[r2SCAN meta-GGA] Cr2PdTe6 (P-31m), sheet, 1 layer: net magnetization = 0.58 μ_B/atom
[HSE06 hybrid DFT] LuInSc2Tl4Se8 (C2/m) (remark: doubtful: it includes the strain energy of another functional's geometry): ΔE_mix vs. P2/m LuScTl2Se4 and P2/m InScTl2Se4 = 5.633 meV atom⁻¹
[r2SCAN meta-GGA] (001)-oriented Sb5Se8 surface (F-43m), 17.5 Å thick film: mean NN distance = 2.663 Å, slab thickness between the outermost nuclei = 14.73 Å, minimum atomic pair distance r_min = 2.525 Å
[DD-r²SCANH] Ga2Te5 (I4/m): calculated largest E_g near the Fermi energy = 1.652 eV, calculated energy gap between occupied and unoccupied states = 1.652 eV [experimental value: Ga2Te5 (I4/m): smallest direct gap = 1.36 eV (film, optical absorption corrected for scattering)]
[DFT (PBEsol)] RhNiCuZn (F-43m) (remark: without LO-TO splitting): ω_max(Γ) = 249 1/cm
[PBEsol+D3(BJ)] SnS2 (R-3m), sheet, 3 layers: conduction band minimum below the vacuum level = 5.24 eV [experimental value: SnS2 (P-3m1): electron affinity = 4.16 eV (single crystal, 300 K, slight surface contamination, possible band bending, XPS and IPES)]
[TM] Ir2Pt, (010) film, slab thickness of about 12 Å: vacuum work function = 5.64 eV
[PET-OMAD-S (machine-learned potential)] (11-20)-oriented Ba3Au surface (R-3m), 6.9 Å thick film: E_surf = 0.32 J m⁻²
[SOGGA] Pt4S6TeSe (Cm) (remark: doubtful: it includes the strain energy of another functional's geometry): formation energy per atom = -0.39 eV atom⁻¹
[rev-vdW-DF2] WMoS4 (Pc), sheet, 2 layers (remark: doubtful): conduction band minimum below the vacuum level = 4.25 eV
[SOGGA] (11-20)-oriented SnGe8C surface (R3m), 5.9 Å thick film: vacuum work function = 4.34 eV
[SOGGA11] nickel orthovanadate (Ni3V2O8) (Cmce), platinum replacing nickel (Pt_Ni) (site 2 of 2), 1 of 6 replaced: cell spin magnetic moment = 9.999 μ_B, largest atomic spin magnetic moment = 1.524 μ_B
[DFT (PBEsol)] YScRhPt (P4mm), (110) surface, 11.7 Å film: E_surf = 1.32 J m⁻²
[HSE06 hybrid DFT] MgLaPtGe2 (I-4m2), neutral germanium vacancy defect (Vac_Ge), supercell of 25 atoms: electronic density of states near the Fermi level (within about 0.4 eV) = 0.313 states/eV per atom
[HSE06 hybrid DFT] TaNbN2 (Imm2): calculated smallest valence-to-conduction band gap at the same k-point = 1.135 eV
[r2SCAN meta-GGA] HfTiSi2O8 (Pm), zirconium replacing hafnium (Zr_Hf), 1 of 4 replaced (remark: doubtful: it includes the strain energy of another functional's geometry): substitution energy = 0.65 eV
[HSE06+D3(BJ)] montroydite (mercury monoxide) (Pnma), bismuth replacing mercury (Bi_Hg), 1 of 16 replaced: calculated largest E_g near the Fermi energy = 1.153 eV, calculated energy gap between occupied and unoccupied states = 0.000 eV [experimental value: undoped HgO (Pnma): band gap = 1.9 eV (powder)]
[rVV10] SrPtAl6 (P4/mmm), neutral strontium self-interstitial (Sr_i), supercell of 32 atoms: electronic density of states near the Fermi level (within about 0.4 eV) = 0.285 states/eV per atom
[r²SCAN+D3(BJ)] O1-nickel(IV) oxide, scandium replacing nickel (Sc_Ni), 1 of 9 replaced: cell spin magnetic moment = 1 μ_B, largest atomic spin magnetic moment = 0.114 μ_B
[DFT (PBEsol)] (11-20)-oriented BaGeOsO6 surface (P312), 10.3 Å thick film: conduction band minimum below the vacuum level = 5.04 eV
[PET-OMat-S (machine-learned potential)] MgScIrNi (F-43m), iron replacing iridium (Fe_Ir), 1 of 8 replaced: substitution energy = 2.18 eV
[r²SCAN+rVV10] Mn3P (Cmcm) (remark: not the ground state): electronic density of states near the Fermi level (within about 0.2 eV) = 0.625 states/eV per atom, spin polarization ratio near the Fermi energy = -12.52 %, largest atomic spin magnetic moment = 3.590 μ_B
[r2SCAN meta-GGA] MgInAlTe4 (I-4), lead replacing indium (Pb_In), 1 of 5 replaced: substitution energy = 1.14 eV
[HSE06 hybrid DFT] In3AlN4 (Pc), carbon replacing nitrogen (C_N) (site 4 of 4), 1 of 16 replaced: calculated energy gap between occupied and unoccupied states = 0.652 eV, cell spin magnetic moment = 1 μ_B, largest atomic spin magnetic moment = 0.292 μ_B